Compound  Symmetry  System  Theory  Remark  Result  observed
tetragonal FeNbO6Pb2  No. 123  -  PBE  doubtful  formation energy -1.77 eV/atom  -
NbTiO4  P4/mmm  -  LDA  -  net magnetic moment 0.15 μB/atom  -
orthorhombic NbW3  No. 65  -  PBEsol+SOC  -  density of states within about 0.2 eV of the Fermi level 0.395 states/eV per atom  -
orthorhombic CdMg2O6Zn3  No. 47  -1.6% biaxial strain in the (001) plane  r2SCAN  -  volume 10.1 Å³/atom  -
tetragonal CoFe6Pt  No. 123  -1.5% biaxial strain in the (110) plane  PBE  -  density of states within about 0.2 eV of the Fermi level 0.541 states/eV per atom; spin polarisation near the Fermi level -37.05 %; largest spin moment on one atom 2.805 μB  -
FeGa  Pm-3m  -  MACE-MPA-0 (machine-learned potential)  -  volume 12.5 Å³/atom  FeGa (R-3m): volume 13.33 Å³/atom (diffraction)
trigonal Au3CsSe2  No. 164  -1.5% biaxial strain in the (10-10) plane  WC  -  calculated smallest direct gap 1.611 eV  -
trigonal HfSe4Zr  No. 164  +1% biaxial strain in the (0001) plane  PBE+D3(BJ)  -  strain normal to the (0001) plane -0.392 %  -
monoclinic C2NbTa  No. 8  -  MACE-MPA-0 (machine-learned potential)  -  bulk modulus 313 GPa  -
Mo2SSe3  P3m1  +2% biaxial strain in the (0001) plane, other dimensions held  r²SCAN+D3(BJ)  -  hole mass (harmonic mean over directions) 0.792 m_e; energy relative to the unstrained cell 10.97 meV/atom; mean in-plane stress, positive in tension 4.507 GPa  -
Mn3FeSb4  P2/m  -  RPBE  -  density of states within about 0.2 eV of the Fermi level 0.727 states/eV per atom; spin polarisation near the Fermi level -24.22 %; largest spin moment on one atom 3.262 μB  -
tetragonal SSeZn2  No. 115  -2.4% biaxial strain in the (001) plane, other dimensions held  HSE06@PBE  -  calculated smallest direct gap 2.920 eV  -